DFT results

1. orthorhombic Fe$_{4}$Co$_{2}$Al$_{3}$Si$_{3}$ [Imm2]: MACE-MPA-0 (machine-learned potential) polycrystalline transverse sound velocity 4.550 km s⁻¹, Θ$_{D}$ (elastic) 682.5 K
2. orthorhombic Zr$_{4}$Mo$_{4}$Al$_{3}$Ga [Amm2]: HSE06 N(E) within ~0.4 eV of E$_{F}$ 0.414 states/eV per atom
3. CuAlSe2 [P42/m]: r2SCAN (remark: doubtful) κ$_{l}$,avg (300 K) 2.015 W/m·K, κ$_{lat}$ ⊥ c at 300 K 1.201 W/m·K, c-axis κ$_{lat}$ at 300 K 3.644 W/m·K, isotopically pure lattice thermal conductivity κ$_{pure}$ at 300 K, averaged over x, y and z 2.035 W/m·K
4. trigonal SrSc$_{2}$TiO$_{6}$ [P$\bar{3}$m1], on the lattice of SrSc2HfO6: ωB97X calculated band gap E$_{g}$ 7.96 eV
5. trigonal LaHfNbO$_{6}$ [P$\bar{3}$1c], -1% biaxial strain in the (0001) plane: r2SCAN lattice constant a 5.339 angstrom, cell length c 10.36 angstrom, theoretical density 6.575 g/cm³, nearest-neighbor distance averaged over all atoms 2.049 angstrom, minimum first-shell distance around Hf 2.069 angstrom, largest Hf–ligand distance in the first coordination shell 2.069 angstrom
6. orthorhombic Sn$_{2}$Si [Imma]: LAK (remark: doubtful: it includes the strain energy of another functional's geometry) enthalpy of formation 0.19 eV per atom
7. Ga3AlAs4 [Pmm2]: r2SCAN+D3(BJ) (remark: doubtful: it includes the strain energy of another functional's geometry) enthalpy of formation -0.48 eV per atom
8. Cu2ZnSiSe4 [I-42m]: r2SCAN V/N 21.1 Å3/atom
9. tetragonal MgCdSi$_{2}$P$_{4}$ [I$\bar{4}$]: r2SCAN (remark: without LO-TO splitting) highest phonon wavenumber at q = 0 (without LO–TO splitting) 480 cm⁻¹
10. rhombohedral Cs$_{3}$Rb$_{2}$AgSb$_{2}$ [R$\bar{3}$m]: PBEsol V/N 41.9 Å3/atom
11. tetragonal GeTa$_{2}$C$_{2}$Sn [I$\bar{4}$m2]: HSE06 lowest q = 0 optical phonon frequency ν$_{opt}$ (minus sign if imaginary) -87.50 cm⁻¹
12. Si3C [P31m]: PBEsol polycrystalline P-wave velocity 9.760 km s⁻¹, polycrystalline transverse sound velocity 5.813 km s⁻¹, Θ$_{D}$ (elastic) 782.5 K
13. tetragonal PbGeO$_{4}$ [I4$_{1}$md]: PBEsol calculated band gap E$_{g}$ 0.00 eV
14. monoclinic CdIn$_{2}$GeSbAs$_{3}$ [Cm]: PET-OMat-S+D3(BJ) (machine-learned potential) polycrystalline transverse sound velocity 2.090 km s⁻¹, Θ$_{D}$ (elastic) 227.8 K
15. monoclinic Li$_{2}$Au$_{2}$SnPbO$_{4}$ [C2]: HSE06 V/N 16.0 Å3/atom
16. Ta3As [Pm-3n]: HSEsol (remark: without LO-TO splitting) highest phonon wavenumber at q = 0 (without LO–TO splitting) 246 cm⁻¹
17. SnO2 [Pnma]: GW (G0W0 from PBEsol) calculated band gap E$_{g}$ 2.53 eV; vs measured: SnO2 (P42/mnm): band gap = 3.6 eV (300 K, optical)
18. TaMo2WN4 [Amm2]: r2SCAN N(E) within ~0.4 eV of E$_{F}$ 0.413 states/eV per atom, maximum zone-centre vibrational frequency of the computational cell 626.5 cm⁻¹, ΔH$_{mix}$ relative to Mo$_{3}$WN$_{4}$ (P$\bar{6}$m2) and Ta$_{3}$WN$_{4}$ (P$\bar{6}$m2) -8.100 meV per atom
19. YZrTaO6 [P42nm]: SevenNet-l3i5 (machine-learned potential) V/N 13.4 Å3/atom
20. tetragonal LaAgMgIn$_{4}$ [P4/mmm]: PET-OMAD-S (machine-learned potential) bulk modulus B$_{0}$ 56 GPa
21. tetragonal Mn$_{2}$CdGe [I4mm]: r2SCAN (remark: doubtful: the cells may be in different spin or electronic states, so their differences needn't come from the stated change; without LO-TO splitting) highest phonon wavenumber at q = 0 (without LO–TO splitting) 382 cm⁻¹
22. rhombohedral CdZn$_{3}$Te$_{4}$ [R3m], +3% uniaxial strain along [11-20]: r2SCAN V/N 30.5 Å3/atom
23. monoclinic Ga$_{2}$AlAs$_{2}$P [Cm]: r2SCAN average ε$_{∞}$ 9.478, directionally averaged long-wavelength refractive index 3.079
24. HfTiRuPtSb2 [Cc], +0.8% uniaxial strain along [010]: r2SCAN lattice constant a 8.805 angstrom, b lattice parameter 8.893 angstrom, cell length c 7.597 angstrom, theoretical density 10.47 g/cm³, nearest-neighbor distance averaged over all atoms 2.662 angstrom, minimum first-shell distance around Ti 2.635 angstrom